Computed values

Crystal, Symmetry, Case, Method, Remark, Result, expt.
KMgCuS2, "P2/c, #13", "neutral antisite Cu on the Mg sublattice (Cu_Mg), 40-atom simulation cell", RS-DDH, doubtful, calculated maximum gap around the Fermi energy 2.148 eV, -
InGaZnO4, "R3m, #160", "Hf-on-Ga substitution (Hf_Ga), 1 out of 4", HSE06 hybrid DFT, -, calculated maximum gap around the Fermi energy 2.702 eV; calculated highest occupied to lowest unoccupied eigenvalue gap 0.000 eV, "undoped InGaZnO4 (R-3m): band gap = 3.27 eV (powder, optical gap)"
SnGe2STe2, "P3m1, #156", -, DFT (PBEsol), -, calculated maximum gap around the Fermi energy 0.362 eV; calculated highest occupied to lowest unoccupied eigenvalue gap 0.362 eV, -
FrY2F7, "Cmmm, #65", -, EV93, -, calculated maximum gap around the Fermi energy 7.099 eV; calculated highest occupied to lowest unoccupied eigenvalue gap 7.099 eV, -
K2HfTeO6, "Fm-3m, #225", "Ta-on-Hf substitution (Ta_Hf), 1 out of 4", AM05, -, calculated maximum gap around the Fermi energy 1.649 eV; calculated highest occupied to lowest unoccupied eigenvalue gap 0.000 eV, -
K2UO4, "Cmmm, #65", "Nb-on-U substitution (Nb_U), 25% Nb substitution", HSEsol, -, calculated maximum gap around the Fermi energy 3.167 eV; calculated highest occupied to lowest unoccupied eigenvalue gap 0.540 eV; total magnetization of the cell 1 μ_B; largest local magnetic moment (spin contribution) 0.238 μ_B, -
PdNiF6, "R-3, #148", "Cu-on-Ni substitution (Cu_Ni), 1 out of 4", HSE06 hybrid DFT, doubtful, calculated maximum gap around the Fermi energy 2.325 eV; calculated highest occupied to lowest unoccupied eigenvalue gap 2.325 eV; total magnetization of the cell 5 μ_B; largest local magnetic moment (spin contribution) 1.769 μ_B, -
CsB3H8, "Cmcm, #63", "neutral B vacancy (V_B) (3-fold site), 72-atom simulation cell", DD-RSH-CAM, -, calculated maximum gap around the Fermi energy 5.185 eV; calculated highest occupied to lowest unoccupied eigenvalue gap 3.072 eV; total magnetization of the cell 1 μ_B; largest local magnetic moment (spin contribution) 0.076 μ_B, -
SnSi5C6, Pmm2, "Bi substituting for Sn, 1 in 6", DFT-LDA, -, calculated maximum gap around the Fermi energy 0.839 eV; calculated highest occupied to lowest unoccupied eigenvalue gap 0.000 eV, -
rock-salt MgO, -, -, HSE06 hybrid DFT, -, calculated maximum gap around the Fermi energy 6.594 eV; calculated highest occupied to lowest unoccupied eigenvalue gap 6.594 eV, "band gap = 8.0 eV (rock-salt, approximate value)"
rutile GeO2, "P42/mnm, #136", "Ta-on-Ge substitution (Ta_Ge), 1 out of 8", DD-RSH-CAM, -, calculated maximum gap around the Fermi energy 3.443 eV; total magnetization of the cell 1 μ_B, "undoped GeO2 (rutile, P42/mnm): band gap = 4.68 eV (10 K, optical absorption)"
Zn2Mo3O8, "P63mc, #186", "Pb-on-Zn substitution (Pb_Zn) (6-fold site), 1 out of 4", HSE06 hybrid DFT, doubtful: this method may have relaxed the cell to another structure than the given one, calculated maximum gap around the Fermi energy 1.717 eV; calculated highest occupied to lowest unoccupied eigenvalue gap 1.717 eV, undoped Zn2Mo3O8 (P63mc): band gap = 1.9 eV
Ti3SiO8, "Pm, #6", "Hf-on-Ti substitution (Hf_Ti) (site 3 of 3), 1 out of 6", r2SCAN50, -, calculated maximum gap around the Fermi energy 7.946 eV; calculated highest occupied to lowest unoccupied eigenvalue gap 7.946 eV, -
TiSn3S8, "P-3m1, #164", "Br-on-S substitution (Br_S) (site 3 of 4), 1 out of 24", TASK, "doubtful: the moment doesn't fit the electron count, so bands are partly filled on this k-mesh", calculated maximum gap around the Fermi energy 0.671 eV; calculated highest occupied to lowest unoccupied eigenvalue gap 0.000 eV, -
K2SrSnBr6, "R3, #146", "neutral Br vacancy (V_Br) (site 1 of 2), 30-atom simulation cell", HSE06 hybrid DFT, -, calculated maximum gap around the Fermi energy 2.259 eV; calculated highest occupied to lowest unoccupied eigenvalue gap 1.540 eV; total magnetization of the cell 1 μ_B; largest local magnetic moment (spin contribution) 0.384 μ_B, -
AgIF6, "Fm-3m, #225", -, DFT-LDA, -, calculated maximum gap around the Fermi energy 1.761 eV; calculated highest occupied to lowest unoccupied eigenvalue gap 1.761 eV, -